Calculated properties

ordered NaScSe$_{0.5}$Te$_{1.5}$ (C2) | DFT (PBEsol) | lowest optical phonon at the zone centre (negative if imaginary) 37.76 cm⁻¹ | mean electronic relative permittivity 6.139 | long-wavelength refractive index (mean over directions) 2.478
ordered Ba$_{0.5}$Ca$_{0.5}$InAlTe$_{4}$ (P422) | DFT (PBEsol) | lowest optical phonon at the zone centre (negative if imaginary) 38.40 cm⁻¹
NaCdPS$_{4}$ (I$\bar{4}$) | MACE-MPA-0 (machine-learned potential) | lowest optical phonon at the zone centre (negative if imaginary) 51.72 cm⁻¹
GaS (Pnnm), uniaxial ε_[100] = +2%, ε$_{⊥}$ = 0 | DFT (PBEsol) | lowest optical phonon at the zone centre (negative if imaginary) 63.66 cm⁻¹ | mean electronic relative permittivity 7.287 | long-wavelength refractive index (mean over directions) 2.700 [measured: unstrained GaS (P63/mmc): refractive index = 2.715 (at 633 nm); unstrained GaS (beta, hexagonal layered, P63/mmc): electronic permittivity = 6.54 (single crystal, in the basal plane, 300 K, refractive index dispersion from transmission and reflection)]
BaCdAu$_{2}$Zn (F222) | HSE06 hybrid DFT | lowest optical phonon at the zone centre (negative if imaginary) 48.27 cm⁻¹
LiCaCO$_{3}$F (P$\bar{6}$m2) | DFT (PBEsol) | lowest optical phonon at the zone centre (negative if imaginary) -272.3 cm⁻¹ | mean electronic relative permittivity 2.450 | long-wavelength refractive index (mean over directions) 1.565 | birefringence (extraordinary less ordinary index) -0.143
InAu$_{2}$Sb (R$\bar{3}$m) | r2SCAN meta-GGA | lowest optical phonon at the zone centre (negative if imaginary) 80.36 cm⁻¹
Zr$_{3}$TaN$_{4}$ (Pmm2) | DFT (PBEsol) | lowest optical phonon at the zone centre (negative if imaginary) 144.6 cm⁻¹ | electron-phonon coupling constant λ 0.401 | electrons' mean free path at 300 K 7.535 nm
YWN$_{3}$ (P2$_{1}$/m) | DFT (PBEsol) | lowest optical phonon at the zone centre (negative if imaginary) 75.32 cm⁻¹ | mean electronic relative permittivity 7.405 | long-wavelength refractive index (mean over directions) 2.721
Tl4Pt2S2TeSe (Cm) | PET-OMAD-S (machine-learned potential) | lowest optical phonon at the zone centre (negative if imaginary) 13.91 cm⁻¹
Cu$_{3}$In$_{3}$SiSe$_{8}$ (P$\bar{4}$) | PET-OMAD-S (machine-learned potential) | lowest optical phonon at the zone centre (negative if imaginary) 48.73 cm⁻¹
YScInN$_{3}$ (P3m1) | DFT (PBEsol) | lowest optical phonon at the zone centre (negative if imaginary) 104.7 cm⁻¹ | mean electronic relative permittivity 9.399 | mean lattice thermal conductivity at 300 K 8.964 W/(m K) | lattice thermal conductivity across the c axis at 300 K 9.970 W/(m K) | lattice thermal conductivity along the c axis at 300 K 6.952 W/(m K) | mean lattice thermal conductivity at 300 K with a single isotope of each element 8.969 W/(m K)
Cu$_{2}$ZnSiS$_{2}$Se$_{2}$ (Fmm2), at a pressure of 6 GPa | DFT-LDA | lowest optical phonon at the zone centre (negative if imaginary) 62.91 cm⁻¹
ZrMo$_{2}$N$_{3}$ (P$\bar{6}$m2) | DFT (PBEsol) | lowest optical phonon at the zone centre (negative if imaginary) 70.06 cm⁻¹
Bi$_{2}$OSe$_{2}$ (C2/m) | rVV10 | lowest optical phonon at the zone centre (negative if imaginary) 35.10 cm⁻¹
BaFeAsO$_{6}$ (P312), at the lattice parameters of BaRuAsO$_{6}$ | DFT (PBEsol) | lowest optical phonon at the zone centre (negative if imaginary) 85.20 cm⁻¹
WMo$_{5}$ (Cmmm) | EAM (force field) | lowest optical phonon at the zone centre (negative if imaginary) 124.6 cm⁻¹
Hf$_{3}$S$_{5}$Se (Cm) | r2SCAN+D3(BJ) | lowest optical phonon at the zone centre (negative if imaginary) 53.06 cm⁻¹
MgCd3Hg2Se6 (P3m1) | r2SCAN meta-GGA | lowest optical phonon at the zone centre (negative if imaginary) 17.59 cm⁻¹
VIrCo (P63/mmc), +1.5% biaxial strain in the (0001) plane | HSE06 hybrid DFT | lowest optical phonon at the zone centre (negative if imaginary) 114.6 cm⁻¹
HfZrIn (P4/nmm), under biaxial strain of -3.6% in the (110) plane | PET-OMat-S (machine-learned potential) | lowest optical phonon at the zone centre (negative if imaginary) 65.34 cm⁻¹
HfSc$_{2}$B$_{6}$ (P6/mmm) | HSE12 | lowest optical phonon at the zone centre (negative if imaginary) 227.1 cm⁻¹
Hg5Se2Te3 (I-4m2) | Stillinger-Weber (force field) | lowest optical phonon at the zone centre (negative if imaginary) 30.69 cm⁻¹
FeWB4 (Immm) | r2SCAN meta-GGA (remark: doubtful) | lowest optical phonon at the zone centre (negative if imaginary) 104.9 cm⁻¹